the study of adsorption in HSE06+D4 (starting from r2SCAN's structures) predicts that the (010) surface of AgCuZnSiS4 [Pc] has an adsorption energy of CO by HSE06+D4 of -0.57 eV.
r²SCAN gives Hg4MgSeS4 [I-4] a shear modulus of 15 GPa and a Young's modulus of 42 GPa.
r²SCAN predicts that VGaSiO5 [Pnma] has a shear modulus of 65 GPa and a Young's modulus of 171 GPa.
r2SCAN+rVV10 gives VK2SbSe2S3 [Pnma] an energy of formation of -0.98 eV/atom.
r2SCANh gives Y12O12C4N8TeSe [P2/m] a volume of 15.0 Å³/atom.
r2SCAN+U predicts that NiCsO2 [I-42d] has a shear modulus of 27 GPa and a Young's modulus of 71 GPa.
r2SCAN+rVV10 predicts that Ge2MoO6 (010) [C2/m] has an ionization energy of 6.07 eV.
r²SCAN predicts that the (111) surface of Th3InN [Pm-3m] has a surface energy of 1.21 J/m2.
r2SCAN+rVV10, against HSE06's band edges predicts that Sc on Hf's site in Hf2SnO5 [P21/c] has a defect's deepest level, from the nearer band edge of 0.54 eV and a dopant acceptor level above the valence-band top of 0.54 eV.
r2SCAN+D4 predicts that LiAg5Br6 [P3m1] has a volume of 27.6 Å³/atom.
r²SCAN predicts that Pt2Mn9B8 [I-4m2] has a shear modulus of 147 GPa and a Young's modulus of 363 GPa.
r²SCAN gives the (001) surface of Ag2TaNbO6 [C2/m] an ionization energy of 5.78 eV.
r²SCAN predicts that HgNa [Pm-3m] has a volume of 24.8 Å³/atom. Experiment gives HgNa (Cmcm) a volume of 25.26 Å³/atom (diffraction).
r2SCAN+rVV10 predicts that Cu3TlO2 [P-3m1] has an energy of formation of -0.51 eV/atom.
r²SCAN gives TaTi3Ba2As4O2 [Pmma] a volume of 20.5 Å³/atom.
r²SCAN gives Sc3AgS4Cl2 [C2/m] a volume of 22.2 Å³/atom.